Calculated properties

AsTa2 (space group Pnma); r²SCAN; formation enthalpy -0.37 eV/atom
γ-MnO2 (space group C2/m); PBE; density 4.88 g cm⁻³; energy above the lowest-energy combination of other phases -114 meV per atom; energy of cohesion 5.06 eV/atom [lab value: MnO2 (phase not stated): cohesive energy = 4.4881 eV per atom (enthalpy of atomisation at 298 K); MnO2 (pyrolusite, P42/mnm): density = 5.026 g/cm³ (given as specific gravity)]
PbS3Sn (space group C2/m); r2SCAN+rVV10 (remark: the crystal is unstable); exothermicity of the O2 uptake reaction 4.40 eV per molecule
Cr2MnSSe3 (space group Cm); r²SCAN; volume per atom 19.8 A^3/atom
rock-salt PY (space group Fm-3m); r²SCAN; formation enthalpy -1.87 eV/atom [lab value: formation enthalpy = -73.7 kcal/mol (NaCl type)]
Ba3Mn2MoO9 (space group R3m); r2SCAN+U; volume per atom 14.3 A^3/atom
Al2HgO8P2 (space group I-42m); r²SCAN; net magnetization 0.00 μB per atom
B2OsW2 (space group Cmmm), ISPIN = 1; r²SCAN; density 17.22 g cm⁻³; energy of cohesion 7.48 eV/atom; density of states at the Fermi energy 0.419 per eV per atom
CrO6PaTc (space group P312), transition: Néel; r2SCAN linear response; linear-response Curie–Weiss temperature ΘCW -317 K; width of the magnon spectrum calculated by linear response 60 meV
Br3NSe2 (space group Fmm2); HSE06; calculated Eg^dir 2.16 eV
KAsSeS (space group Cm); r²SCAN; calculated Eg^dir 0.89 eV
Ca2MgP2 (space group Pmmn); r²SCAN; net magnetization 0.00 μB per atom
Be6Os7U4 (space group Im-3m); r²SCAN; formation enthalpy -0.16 eV/atom
ThZr2H7 (space group I41md); r²SCAN; net magnetization 0.00 μB per atom
rhombohedral FeLaO3; r2SCAN+U; largest atom-resolved magnetic moment 3.92 μB; magnetisation μ0M 0.00 T; E(lowest non-FM order) − E(FM) -252.5 meV per magnetic atom [lab value: FeLaO3 (Pnma): ordered moment = 4.6 μB (for Fe), saturation magnetisation = 0.008294 T (weak ferromagnetism of canted antiferromagnet)]
C2CrLiN4 (space group C2/c); PBE; density 2.78 g cm⁻³; energy above the lowest-energy combination of other phases 70 meV per atom; energy of cohesion 5.59 eV/atom
K3NdIr2O9 (space group P63/mmc); r²SCAN; formation enthalpy -1.67 eV/atom
Cl3CsPd (space group Pm-3m); r2SCAN+rVV10; net magnetization 0.00 μB per atom
γ-Ag3IS; HSE06+D3; volume per atom 22.3 A^3/atom [lab value: volume = 23.27 Å³/atom (diffraction)]
Cu3Co3O8 (space group Imm2); r²SCAN; formation enthalpy -1.01 eV/atom
CsI3Sr (space group Pnma); r2SCAN+rVV10; calculated Eg^dir 4.07 eV
Sb2Sr (space group P2_1/m); r²SCAN; density 5.64 g cm⁻³; energy above the lowest-energy combination of other phases -3 meV per atom; energy of cohesion 3.10 eV/atom; density of states at the Fermi energy 0.057 per eV per atom
Al5Ba5Sn (space group P-6m2); r²SCAN; volume per atom 32.6 A^3/atom
CoF4Na (space group P1); r2SCAN+U; formation enthalpy -2.43 eV/atom